DFT results

Compound; Space group; System; Functional; Remark; Result; experiment
NiOsO3(OH); Cc; -; r2SCAN+U; -; average volume per atom 9.3 Å³/atom; -
rhombohedral CdCN2; R3m, #160; -; r2SCAN+rVV10; -; E_form -0.03 eV/atom; -
rock-salt CsI; -; -; HSE06; -; calculated electronic band gap 4.89 eV; CsI (Pm-3m): band gap 6.2 eV
rhombohedral Sr3CdCl8; R-3m, #166; -; vdW-DF3-opt2; -; average volume per atom 26.6 Å³/atom; -
cubic Rb2NiCl6; Fm-3m, #225; -; HSE06; -; calculated electronic band gap 1.66 eV; -
rhombohedral Rb3YCl6; R-3, #148; -; r2SCAN0; -; calculated electronic band gap 7.59 eV; -
tetragonal La2O2(SO4); I-42m, #121; -; r2SCAN; -; calculated electronic band gap 5.39 eV; La2O2(SO4) (monoclinic, C2/c): band gap 5.3 eV
B-type Tm2O3; -; -; PBEsol; 4f moments left out; net magnetic moment μ 0.00 μB per atom; -
PbFe2O4; P63; -; r2SCAN+U; -; E_form -1.52 eV/atom; -
tetragonal ScZrN2; P4/mmm, #123; -; PBEsol, from the elastic constants; -; "polycrystalline longitudinal sound velocity 9.03 km s⁻¹; transverse elastic wave velocity v_t of the polycrystalline material 5.50 km s⁻¹; Debye temperature θ_D calculated from elastic constants 802 K"; -
rhombohedral Be11CP6; R3, #146; -; r2SCAN+rVV10; -; net magnetic moment μ 0.00 μB per atom; -
tetragonal Li3MnPS; P4/nmm, #129; transition: Néel; r2SCAN+rVV10 fit to orders; -; paramagnetic Curie temperature θ_p by total-energy mapping of magnetic orders -2959 K; -